compound  space group  case  measured  method  result
ThOs3B2  P6/mmm  compare: mixture  -  DFT (PBE)  V_atom (PBE) 13.91 Å³ per atom; GGA-PBE formation energy E_form -0.358 eV atom⁻¹
TlPb2CmTe4  I4/mmm  compare: mixture  -  DFT (PBE)  V_atom (PBE) 35.44 Å³ per atom; GGA-PBE formation energy E_form -0.654 eV atom⁻¹; PBE maximum on-site magnetic moment 6.73 Bohr magnetons
ScAlN2  R-3m  compare: mixture  -  DFT (PBE)  V_atom (PBE) 9.98 Å³ per atom; GGA-PBE formation energy E_form -1.464 eV atom⁻¹
MnO2  Fd-3m  compare: structure  MnO2 (P42/mnm): volume = 9.21 Å³/atom (diffraction); MnO2 (pyrolusite, P42/mnm): formation enthalpy = -520.9 kJ/mol (298 K)  DFT (PBE)  V_atom (PBE) 11.16 Å³ per atom; GGA-PBE formation energy E_form -1.615 eV atom⁻¹; PBE maximum on-site magnetic moment 2.51 Bohr magnetons
rubidium tetrafluoroborate (RbBF4)  Pnma  compare: elements  volume = 15.61 Å³/atom (diffraction), formation enthalpy = -1880 kJ/mol  DFT (PBE)  V_atom (PBE) 16.62 Å³ per atom; GGA-PBE formation energy E_form -3.027 eV atom⁻¹
Ba2Cu3O4Br2  I4/mmm  compare: mixture  volume = 20.31 Å³/atom (diffraction)  DFT (PBE)  V_atom (PBE) 21.41 Å³ per atom; GGA-PBE formation energy E_form -1.442 eV atom⁻¹; PBE maximum on-site magnetic moment 0.40 Bohr magnetons
Ti2GaC MAX phase  -  compare: mixture  -  DFT (PBE)  V_atom (PBE) 13.80 Å³ per atom; GGA-PBE formation energy E_form -0.772 eV atom⁻¹
BePO3F  R3  compare: mixture  -  DFT (PBE)  V_atom (PBE) 18.06 Å³ per atom; GGA-PBE formation energy E_form -2.523 eV atom⁻¹
tantalum dioxide (TaO2)  P2_1/c  compare: mixture  TaO2 (I41/a): volume = 11.31 Å³/atom (diffraction)  DFT (PBE)  V_atom (PBE) 11.88 Å³ per atom; GGA-PBE formation energy E_form -2.589 eV atom⁻¹
BaRh2Zn  R-3m  compare: structure  -  DFT (PBE)  V_atom (PBE) 19.60 Å³ per atom; GGA-PBE formation energy E_form -0.279 eV atom⁻¹
CsTcH8  Cc  compare: mixture  -  DFT (PBE)  V_atom (PBE) 11.92 Å³ per atom; GGA-PBE formation energy E_form -0.084 eV atom⁻¹
cubic Laves phase CaNi2  -  compare: elements  -  DFT (PBE)  V_atom (PBE) 15.53 Å³ per atom; GGA-PBE formation energy E_form -0.191 eV atom⁻¹; PBE maximum on-site magnetic moment 0.00 Bohr magnetons